{"compound": "Mn2WVTa4", "space_group": "P4/mmm", "system": "under biaxial strain of +3% in the (001) plane", "method": "r2SCAN meta-GGA", "density of electronic states g(E) within roughly 0.2 eV on either side of the Fermi level [states/eV per atom]": 0.764, "average in-plane stress (tensile positive) [GPa]": 11.42}
{"compound": "MnPt6In", "space_group": "P4/mmm", "system": "+3.6% shear strain between [110] and [001]", "method": "DFT (PBEsol)", "calculated energy gap [eV]": 0.00}
{"compound": "ordered Ge0.125Si0.875", "space_group": "Cm", "system": "under biaxial strain of -1.6% in the (010) plane", "method": "r2SCAN meta-GGA", "conduction-band effective mass [m₀]": 0.28}
{"compound": "Zn2BePbS4", "space_group": "P3m1", "method": "PET-OMat-S+D3(BJ) (machine-learned potential)", "remark": "without LO-TO splitting", "highest optical phonon frequency at Γ [cm⁻¹]": 509}
{"compound": "Al6Cu3Ag", "space_group": "P3m1", "method": "DFT (PBEsol)", "bulk modulus [GPa]": 107}
{"compound": "bismuth-IV", "space_group": "Cmce", "system": "uniaxially strained by +4.5% along [001]", "method": "DFT (PBEsol)", "lattice parameter a [Å]": 11.09, "lattice parameter b [Å]": 6.598, "lattice parameter c [Å]": 6.829, "density [g cm⁻³]": 11.12, "mean nearest-neighbor separation [Å]": 3.309, "shortest Bi–neighbor distance in the first coordination shell [Å]": 3.247, "measured": "Bi (Cmce): a = 4.53, c = 4.87 Å (film, 1 layer, 295 K, STM, on the paper's own axes); unstrained Bi (A7, R-3m): density 9.8 g/cm³ (293 K)"}
{"compound": "WSi", "space_group": "P4/nmm", "method": "DFT (PBEsol)", "atomic volume [Å³ per atom]": 13.9}
{"compound": "Ti2Si2O7", "space_group": "C2/m", "system": "[010] axis strained by +2.25%, remaining dimensions unchanged", "method": "MS-B86bl", "total magnetic moment per atom [μ_B/atom]": 0.18}
{"compound": "Pt2Zr2VS10", "space_group": "P-3m1", "method": "r²SCAN+D3(BJ)", "total magnetic moment per atom [μ_B/atom]": 0.07}
{"compound": "Ag2ZnSiS4", "space_group": "Pc", "system": "+0.5% uniaxial strain along [001]", "method": "DFT (PBEsol)", "atomic volume [Å³ per atom]": 20.2}
{"compound": "SnNiFe2", "space_group": "P4/mmm", "system": "fixed Ir2NiSn cell", "method": "LDA+SOC", "total magnetic moment per atom [μ_B/atom]": 1.19}
{"compound": "Rh4Fe3Si", "space_group": "I4/mmm", "method": "HSE06 hybrid DFT", "total magnetic moment per atom [μ_B/atom]": 0.00}
{"compound": "PtFeAs6", "space_group": "C2/m", "method": "HSE06 hybrid DFT", "calculated lowest direct bandgap [eV]": 0.343}
{"compound": "Al4Au3Ru", "space_group": "P4/mmm", "method": "MACE-MPA-0 (machine-learned potential)", "bulk modulus [GPa]": 145}
{"compound": "AuHfGeSi", "space_group": "P4/nmm", "method": "r2SCAN meta-GGA", "atomic volume [Å³ per atom]": 17.3}
{"compound": "Pb2VTiS8", "space_group": "P-3m1", "method": "MS0", "total magnetic moment per atom [μ_B/atom]": 0.09}
{"compound": "Sn2NbS6", "space_group": "C2/m", "method": "HSE06+D3(BJ)", "atomic volume [Å³ per atom]": 20.9}
{"compound": "Pd2RhNiMg4Sb4", "space_group": "I222", "method": "PET-OMat-S (machine-learned potential)", "ΔH_f [eV/atom]": -0.48}
{"compound": "Y6GeTe3Se2", "space_group": "C2/m", "method": "DFT (PBEsol)", "Debye temperature from elastic constants [K]": 289.5}
{"compound": "ordered Sr0.5Ca0.5PbTe2", "space_group": "Imma", "system": "46% unlike-species pairs, Imma ordering", "method": "PET-OMat-S (machine-learned potential)", "atomic volume [Å³ per atom]": 35.7}
{"compound": "Chevrel-phase Mo6US8", "system": "under biaxial strain of +3% in the (10-10) plane", "method": "PET-OMat-S (machine-learned potential)", "E(ε) − E(0) [meV per atom]": 17.78, "average in-plane stress (tensile positive) [GPa]": 4.833}
{"compound": "SnTl2F2Cl4", "space_group": "C2/m", "system": "under biaxial strain of -1% in the (001) plane", "method": "r²SCAN+rVV10", "conduction-band effective mass [m₀]": 0.77}
{"compound": "ordered CdS0.25Se0.75", "space_group": "C2/m", "method": "DFT (PBEsol)", "atomic volume [Å³ per atom]": 21.7}
{"compound": "Ir3Sn7", "space_group": "Im-3m", "method": "DFT (PBEsol)", "R at 589 nm [%]": 54.79, "refractive index at 589 nm": 5.124, "extinction coefficient at 589 nm": 2.798, "refractive index at 193 nm": 1.139, "extinction coefficient at 193 nm": 2.706}
{"compound": "RuIr3O8", "space_group": "Immm", "system": "uniaxially strained by +1% along [100]", "method": "r²SCAN-L", "density of electronic states g(E) within roughly 0.4 eV on either side of the Fermi level [states/eV per atom]": 0.484}
{"compound": "Ca2OS", "space_group": "Pmmn", "method": "DFT (PBEsol)", "density [g cm⁻³]": 2.850, "mean nearest-neighbor separation [Å]": 2.392, "lattice parameter a [Å]": 3.794, "lattice parameter b [Å]": 4.535, "lattice parameter c [Å]": 8.683, "mean first-shell distance ⟨R⟩ for the Ca site [Å]": 2.282}
{"compound": "Ni4PtCoMn4", "space_group": "P4/m", "method": "DFT-LDA", "remark": "not the ground state; doubtful; without LO-TO splitting", "highest optical phonon frequency at Γ [cm⁻¹]": 288}
{"compound": "RhSbTe", "space_group": "Pmn2_1", "method": "OFR2", "R at 589 nm [%]": 52.58, "refractive index at 589 nm": 4.869, "extinction coefficient at 589 nm": 2.574, "refractive index at 193 nm": 1.503, "extinction coefficient at 193 nm": 2.017}
{"compound": "triclinic bismuth niobate", "system": "under biaxial strain of +0.5% in the (010) plane", "method": "PET-OMat-S (machine-learned potential)", "atomic volume [Å³ per atom]": 14.3, "measured": "unstrained BiNbO4 (P-1): volume 13.55 Å³/atom (diffraction)"}
{"compound": "PtRh6", "space_group": "C2/m", "method": "PET-OMat-S (machine-learned potential)", "frequency of the lowest Γ-point optical mode (negative values denote imaginary frequencies) [cm⁻¹]": 125.7}
{"compound": "ordered W0.375Mo0.625", "space_group": "Imm2", "method": "r²SCAN+SOC", "density of electronic states g(E) within roughly 0.2 eV on either side of the Fermi level [states/eV per atom]": 0.477}
{"compound": "AlCr4N3", "space_group": "P6_3/mmc", "method": "MACE-MPA-0 (machine-learned potential)", "bulk modulus [GPa]": 153}